{"formula": "Ba3BPO7", "sg": "P63mc, No. 186", "case": "+1.5% uniaxial strain along [0001]", "expt.": "unstrained Ba3BPO7 (hexagonal, P63mc): density 4.883 g/cm³ (calculated from X-ray cell); unstrained Ba3BPO7 (P63mc): a = 5.49, c = 14.755 Å", "xc": "r²SCAN", "unit-cell parameter a [Å]": 5.503, "lattice parameter c [Å]": 14.92, "D_calc [g/cm3]": 4.802, "⟨dNN⟩ [Å]": 1.781, "minimum distance from O to its nearest neighbors [Å]": 1.391, "longest O–neighbour distance in the first coordination sphere [Å]": 1.542}